Calculated properties

Al3RhMg3Si2 (No. 157), neutral Rh_Si defect, 54-site supercell / BEEF-vdW (remark: doubtful) / mean density of states in a window of roughly ±0.4 eV centred on EF 0.315 states/eV per atom
AlHf4Ge7 (No. 5), neutral Ge_Al defect, 48-atom supercell, referenced to the pure elements / r2SCAN meta-GGA / formation energy 0.26 eV
CoMgK2H6 (No. 147), neutral V_K defect, 30-site supercell / HSE06 hybrid DFT / mean density of states in a window of roughly ±0.4 eV centred on EF 0.189 states/eV per atom
YInI6, neutral Y vacancy in a sheet, 32-atom cell / r2SCAN meta-GGA (remark: doubtful) / calculated max. energy gap near EF 0.998 eV
Hf3GaN2 (P63/mmc) / HSE12 / C33 332.8 GPa / C44 149.0 GPa / VRH Poisson's ratio 0.213
SnGaTi4 (11-20) surface (No. 187), slab thickness = 9.2 Å / HSE06 hybrid DFT (remark: doubtful: it includes the strain energy of another functional's geometry) / γ_surf 1.74 J m-2
wurtzite ZnTe (No. 186), Bi_Zn defect, 1/18 substitution / DD-r2SCANH / calculated max. energy gap near EF 1.274 eV / net spin magnetization integrated over the cell 1 μ_B / largest on-site spin moment 0.263 μ_B [experiment: ZnTe (P63mc): band gap = 2.3 eV (nanostructure, micro-photoluminescence of single nanowires at room temperature)]
ordered PtCoSi0.5Ge0.5 (No. 99) / DFT-LDA / formation energy per atom -0.47 eV per atom
VNb2C2, film, in (001) orientation,, ~11 Å thick, indexed on the ordered crystal's axes, outermost V replaced by Cr / DFT (PBEsol) / mean density of states in a window of roughly ±0.2 eV centred on EF 0.593 states/eV per atom / spin polarization ratio near the Fermi energy 25.53 % / largest on-site spin moment 1.784 μ_B
K2TeIBr3 (Fmm2) / r2SCAN meta-GGA / cell volume per atom 38.2 Å³ per atom
PtAu (P4/nmm), neutral Au vacancy, 36-atom cell / r2SCAN+D3(BJ)-ATM / mean density of states in a window of roughly ±0.4 eV centred on EF 0.838 states/eV per atom
SnBi4S7 (P-3m1), P substituting for S (site 2 of 4), 1 in 21 / DFT-LDA (remark: doubtful: it includes the strain energy of another functional's geometry) / substitution energy 1.52 eV
Pt6Y2P (0001) surface (No. 166), slab thickness = 17.0 Å / r2SCAN meta-GGA / γ_surf 1.05 J m-2
CuAgBa2 (No. 160) / r2SCAN meta-GGA / a 4.637 Å / length of lattice vector c 25.12 Å / ρ_calc 4.749 g/cm^3 / mean distance to the closest neighbouring atom 3.042 Å / minimum distance between any two atoms 2.677 Å
NiCo5Fe6 (10-10) surface (No. 164), slab thickness = 10.3 Å / HSE06 hybrid DFT / magnetic moment 2.47 μB per atom
Ti2HfC2 (No. 166) / r2SCAN meta-GGA / cell volume per atom 13.1 Å³ per atom
AlGa3P2As2 (P-1) / r2SCAN+D4 / me* 0.24 m_0
CdBaAsF (100) surface (No. 129), slab thickness = 6.6 Å / DFT-LDA / calculated lowest direct band-gap energy E_dir 0.705 eV
Al3TaTi2 (No. 65) / r2SCAN+SOC / mean density of states in a window of roughly ±0.2 eV centred on EF 0.599 states/eV per atom
AlAgAuY (No. 216), neutral Ag_Al defect, 32-site supercell / r2SCAN meta-GGA / mean outward NN displacement Δr around the defect 0.069 Å / maximum atomic displacement in the host lattice 0.086 Å
ordered Ba2PdTe0.75S0.25 (No. 12) / DFT (PBEsol) / formation energy per atom -1.01 eV per atom
Ca3STe2 (No. 194), neutral V_S defect, 36-atom supercell, referenced to the pure elements / AM05 (remark: doubtful: it includes the strain energy of another functional's geometry) / formation energy 4.53 eV
Rh2RuZr3 (No. 123), Mn_Ru defect, 1/4 substitution / OFR2 (remark: doubtful: it includes the strain energy of another functional's geometry) / substitution energy 0.83 eV
ordered Sb2Se0.5Te2.5 (No. 10), two-dimensional crystal, 1-layer / r2SCAN+rVV10 / calculated energy band gap 0.74 eV